Computed values

- Cr<sub>3</sub>Ge [Cmmm]: MACE-MPA-0 (machine-learned potential) energy relative to the Pm-3m phase 35.34 meV/atom
- RuBiO<sub>3</sub> [R3c]: PET-OMat-S (machine-learned potential) mean atomic volume 12.4 A^3/atom
- AlGaLa<sub>2</sub>O<sub>6</sub> [R-3]: r2SCAN+rVV10 CBM effective mass 1.33 m0
- In<sub>3</sub>Li [Pm-3m]: PBEsol mean density of states in a window of roughly ±0.2 eV centred on E<sub>F</sub> 0.422 states/eV per atom
- SnGeO<sub>4</sub> [I4<sub>1</sub>/a]: PBEsol a-axis lattice constant 4.825 Å, c 10.71 Å, D<sub>calc</sub> 6.800 g/cc, mean nearest-neighbour (NN) spacing 1.839 Å
- Al<sub>4</sub>Ni<sub>15</sub>Ti [P4/mmm]: PBEsol (remark: doubtful) mean density of states in a window of roughly ±0.4 eV centred on E<sub>F</sub> 0.793 states/eV per atom
- CuPtOSe [R3m]: PBEsol mean atomic volume 14.1 A^3/atom
- Ge<sub>3</sub>Sn<sub>3</sub>N<sub>8</sub> [Cc]: SevenNet-0 (machine-learned potential) (remark: without LO-TO splitting) highest-frequency Γ mode without LO–TO splitting 763 cm^-1
- NiNa<sub>2</sub>O<sub>2</sub> [Immm], uniaxial strain ε = +3% along [100]: PBEsol (remark: without LO-TO splitting) highest-frequency Γ mode without LO–TO splitting 586 cm^-1
- Hf<sub>6</sub>BSnSi [P-6]: r2SCAN mean density of states in a window of roughly ±0.2 eV centred on E<sub>F</sub> 0.426 states/eV per atom
- InGaNAs [P3m1], -1.2% uniaxial strain along [11-20]: PW91 mean density of states in a window of roughly ±0.2 eV centred on E<sub>F</sub> 0.120 states/eV per atom
- Sn<sub>6</sub>PrLu [P4/mmm], (001) plane strained biaxially by +0.8%: r2SCAN magnetic moment per atom 0.32 μB/atom
- B3 aluminum phosphide: GFN1-xTB (tight binding) empirical-model Hv 5.720 GPa, polycrystalline longitudinal elastic wave velocity v<sub>l</sub> 7.317 km s⁻¹, polycrystalline transverse sound velocity 4.114 km s⁻¹, Debye temperature (elastic) 490.1 K; vs observed: Knoop hardness = 500 kgf/mm² (zincblende, 300 K), Debye temperature = 687 K (300 K)
- ZnBe<sub>5</sub>O<sub>6</sub> [Cm]: MACE-MPA-0 (machine-learned potential) wavenumber of the lowest-lying optical phonon at the Brillouin zone centre (negative if imaginary) 133.8 cm^-1
- Sc<sub>2</sub>MgSi<sub>2</sub>O<sub>8</sub> [P-3c1]: MACE-MPA-0 (machine-learned potential) E<sub>f</sub> -3.16 eV/atom
- Al<sub>4</sub>W [Cm], uniaxial strain ε = +0.5% along [001]: r2SCAN distance from Al to its farthest first-shell neighbor 3.328 Å
- Al<sub>10</sub>Au<sub>2</sub>Eu [Cmcm]: PBE+U a-axis lattice constant 9.409 Å, lattice parameter b 10.70 Å, c 9.383 Å
- V<sub>2</sub>Sn<sub>3</sub>S<sub>2</sub>Se<sub>8</sub> [P3m1]: PBE magnetic moment per atom 0.15 μB/atom
- SnGe<sub>2</sub>Si<sub>3</sub>N<sub>8</sub> [C2/m], uniaxial strain ε = +1.2% along [100]: HSE06@PBE calculated minimum direct energy gap 2.372 eV
- ZrTiO<sub>4</sub> (zirconium titanate) [Cmmm], at the lattice parameters of GeTiO<sub>4</sub>: PBE mean nearest-neighbour (NN) spacing 1.909 Å, mean distance d<sub>avg</sub> of the 6 nearest atoms from the Zr site 2.007 Å
- Ta<sub>2</sub>SiN [P4/mmm]: PBEsol calculated band gap 0.00 eV
- rocksalt yttrium nitride [Fm-3m]: PET-MAD-S 1.6 (machine-learned potential) E<sub>f</sub> -2.01 eV/atom; vs observed: formation enthalpy = -71.5 kcal/mol, or -1.55 eV/atom (fcc, 298 K)
- beta-silver tetraiodomercurate: PBE calculated minimum direct energy gap 1.203 eV; vs observed: Ag2HgI4 (I-4): band gap = 2.45 eV (nanostructure, diffuse reflectance)
- Sn3SiC2 [P3m1], at 3 GPa: r2SCAN mean density of states in a window of roughly ±0.2 eV centred on E<sub>F</sub> 0.281 states/eV per atom
- NaScF4 [R-3m]: SevenNet-0 (machine-learned potential) mean atomic volume 12.7 A^3/atom; vs observed: NaScF4 (P31): volume = 12.50 Å³/atom (293 K, diffraction)
- Ga<sub>2</sub>LaN<sub>3</sub> [P-3m1]: PBEsol polycrystalline shear modulus in the Voigt-Reuss-Hill approximation 37.97 GPa, isotropic Young's modulus in the Voigt–Reuss–Hill (VRH) scheme 105.7 GPa, second-order elastic constant C<sub>11</sub> 226.0 GPa, second-order elastic constant C<sub>12</sub> 129.3 GPa, second-order elastic constant C<sub>13</sub> 105.2 GPa, second-order elastic constant C<sub>33</sub> 344.6 GPa
- WC-type niobium nitride, (0001) plane strained biaxially by +1.5%: PBEsol mean density of states in a window of roughly ±0.2 eV centred on E<sub>F</sub> 0.130 states/eV per atom, E<sub>strained</sub> − E<sub>unstrained</sub> 10.97 meV/atom, direction-averaged in-plane stress σ<sub>ip</sub> (positive for tension) 10.92 GPa
- wurtzite GaSb [P63mc]: PBEsol (remark: without LO-TO splitting) highest-frequency Γ mode without LO–TO splitting 221 cm^-1; vs observed: GaSb (F-43m): highest zone-centre phonon = 226 cm⁻¹ (by Raman scattering, on a bulk sample)
- SnPbSr<sub>2</sub>O<sub>6</sub> [P4/mmm]: SevenNet-0 (machine-learned potential) wavenumber of the lowest-lying optical phonon at the Brillouin zone centre (negative if imaginary) -85.38 cm^-1
- HgZn3S2Se2 [Pmm2]: PBEsol polycrystalline transverse sound velocity 2.100 km s⁻¹, Debye temperature (elastic) 249.3 K
- Ca<sub>2</sub>RuO<sub>4</sub> (dicalcium ruthenate) [Cmce], (001) plane strained biaxially by +1%: PBEsol (remark: doubtful) mean atomic volume 12.3 A^3/atom; vs observed: unstrained Ca2RuO4 (Pbca): volume = 12.69 Å³/atom (diffraction)
- PbSn<sub>2</sub>Si<sub>5</sub> [Cm], at the lattice parameters of Sn<sub>2</sub>GeSi<sub>5</sub>: MACE-MPA-0 (machine-learned potential) bulk modulus 71 GPa